DFT results

Experimentally, unstrained RbF (Fm-3m) has an optical gap of 9.5 eV (lowest absorption peak). According to GW (G0W0@PBEsol), rock salt RbF (+2% strain along [110], no Poisson relaxation) has a calculated band gap of 8.97 eV.
At the HSE06+BSE level, Ca₄ZnO₅ in I4 (under biaxial strain of +0.5% in the (001) plane) shows a 589 nm refractive index with excitonic contributions included of 2.056.
At the r2SCAN level, ordered Hf₀.₂₅Zr₀.₇₅N in C2/m (uniaxial strain ε = -0.75% along [100]) shows a DOS within ~0.2 eV of E_F of 0.307 states/eV per atom, an E_strained − E_unstrained of 0.780 meV/atom and a uniaxial stress (tension positive) of -2.570 GPa.
According to PET-OMat-S (machine-learned potential), MnWCo3 in Cc has a lowest zone-center optical phonon frequency (negative if imaginary) of 67.37 1/cm.